HSE06 run on MnPtTe2 (space group No. 51), +2% [100] uniaxial strain finished: total magnetic moment per atom = 1.03 Bohr magnetons per atom
PET-OMAD-S (machine-learned potential) run on aluminum antimonide (space group No. 119) finished: volume = 22.6 A^3/atom [observed: AlSb (F-43m): volume = 28.86 Å³/atom (diffraction)]
r²SCAN run on LiCaIn2 (space group No. 216) finished: density of states within about 0.2 eV of the Fermi energy = 0.507 states/eV per atom, ⟨v_F⟩ = 6.225 10⁵ m/s
PBEsol run on ordered Sc0.6Al0.4N (space group No. 166) finished: direction-averaged hole mass m_h (harmonic mean) = 0.442 m₀
PBE run on Ag (space group Fm-3m) finished: c44 = 43.86 GPa, Poisson's ratio (Voigt–Reuss–Hill average) = 0.359, speed of sound (longitudinal, polycrystalline) = 3.619 km/s, transverse acoustic velocity v_T in polycrystalline form = 1.698 km/s, elastic Debye temperature θ_D = 217.9 K [observed: C44 = 45.3 GPa (single crystal, 298 K), Poisson's ratio = 0.367 (fcc), longitudinal speed of sound = 3704 m/s (293 K), transverse speed of sound = 1610 m/s (298 K), Debye temperature = 225 K (compiled low-temperature limit)]
PBE+D3(BJ) run on gallium phosphide finished: calculated energy band gap = 1.59 eV [observed: band gap = 2.26 eV (zinc blende, indirect)]
PBEsol run on TiVGe2 (space group No. 47) finished: transverse acoustic velocity v_T in polycrystalline form = 2.996 km/s, elastic Debye temperature θ_D = 407.2 K
PBE run on MgZnO2 (space group P3m1), +3% biaxial strain in the (0001) plane finished: average electron effective mass = 0.26 m₀